Calculated properties

crystal & space group & lab value & functional & theoretical smallest direct gap [eV] \\
\hline
α-PbO2-type SnO2 & Pbcn & SnO2 (Pbcn): band gap = 3.74 eV (film, optical transmission) & r2SCAN meta-GGA & 2.084 \\